DFT results

InSb3S2Te4 (Pm, No. 6) by SevenNet-0+D3(BJ) (machine-learned potential) -> lowest zone-center optical phonon frequency (negative if imaginary) 28.76 cm⁻¹
Ta6PdPt (Pm-3, No. 200), -1.6% uniaxial strain along [111] by PBEsol+DMFT -> long-time d-shell moment in the paramagnet (maximum over sites) 0.029 Bohr magnetons, maximum short-time (τ = 0) d-shell moment 0.889 Bohr magnetons, ratio of the quasiparticle effective mass to the band mass 1.004
Mg4PdHg2 (R-3m, No. 166) by HISS -> theoretical band gap 0.00 eV
Pt6GaGe (I-42m) by r2SCAN -> density of states within about 0.2 eV of the Fermi energy 0.528 states/eV per atom
ordered BeGeP1.5As0.5 (C2, No. 5) by TASK -> harmonic average of the effective mass of holes over crystal directions 0.243 mₑ
Ba4Pt (Pm-3m), +0.75% biaxial strain in the (001) plane by r2SCAN -> mean atomic volume 52.4 Å³/atom
LaNiSb (P6_3/mmc, No. 194), +3.6% biaxial strain in the (10-10) plane by PBEsol -> density of states within about 0.2 eV of the Fermi energy 0.559 states/eV per atom, elastic strain energy 17.34 meV per atom, average in-plane stress (σxx + σyy)/2 (tensile > 0) 3.352 GPa
Fe2Rh5Pd (I4/mmm, No. 139) by MACE-MPA-0 (machine-learned potential) -> bulk modulus K 220 GPa
chalcopyrite silver aluminum selenide, -1.6% uniaxial strain along [110] by HSE06 -> avg. transverse strain εT 0.570 %
oxammite (C2H10N2O5), +2.4% biaxial strain in the (100) plane, other dimensions held by r²SCAN+D3(BJ) (remark: doubtful) -> harmonic average of the effective mass of holes over crystal directions 4.818 mₑ
Ni2AsI (R3m, No. 160), at 1.5 GPa by vdW-DF-cx -> density of states within about 0.2 eV of the Fermi energy 1.059 states/eV per atom, average band velocity magnitude at EF 2.727 10⁵ m/s
NbRu4Al3 (P4/mmm) by r2SCAN -> elastic constant C33 402.0 GPa, elastic constant C44 109.2 GPa, Poisson's ratio (Voigt–Reuss–Hill average) 0.282, longitudinal sound velocity vl (polycrystalline) 6.733 km/s, vt (polycrystal) 3.710 km/s, Debye temperature from elastic wave velocities 511.9 K
ZnPtBi2O8 (P2/m, No. 10) by PET-OMat-S (machine-learned potential) -> bulk modulus K 132 GPa
CoNiGe2Si2 (R3m, No. 160), +3% biaxial strain in the (0001) plane by vdW-DF2 -> density of states within about 0.2 eV of the Fermi energy 0.301 states/eV per atom
21H-silicon carbide, -1.5% biaxial strain in the (0001) plane by r2SCAN -> mean atomic volume 10.1 Å³/atom [observed: unstrained SiC (R3m): volume 10.33 Å³/atom (diffraction)]
GeC (germanium carbide) (P3m1, No. 156), on the lattice of SiC by HSE06 -> theoretical band gap 2.78 eV
C6H4ClNO2 (P-1, No. 2), at 4.5 GPa by HSE06+D3 -> CBM effective mass 1.03 mₑ
ZnZrO3 (zinc zirconate) (R3c, No. 161), on the lattice of ZnTiO3 by HSE06+BSE -> EB of the lowest-lying direct exciton 0.530 eV, excitation energy of the lowest-lying bright excitonic state 5.575 eV, BSE refractive index at 589 nm 2.207
Hf8NiCo3 (P4/mmm, No. 123) by PET-OMat-S (machine-learned potential) -> ΔEf -0.26 eV/atom
Zr7Rh6 (R-3m, No. 166) by r2SCAN -> density of states within about 0.4 eV of the Fermi energy 0.794 states/eV per atom
Yb2O2S (ytterbium oxysulfide) (P-3m1, No. 164), at 12 GPa by r²SCAN+rVV10 -> CBM effective mass 0.64 mₑ
Hf2MoGe2 (P4/mbm, No. 127) by LDA -> density of states within about 0.2 eV of the Fermi energy 0.285 states/eV per atom
Co5RuAl6 (Cmmm), on the lattice of Rh5RuAl6 by PBEsol -> Debye temperature from elastic wave velocities 544.4 K
FeNiSb (P-62m, No. 189) by WC (remark: not the ground state) -> theoretical band gap 0.00 eV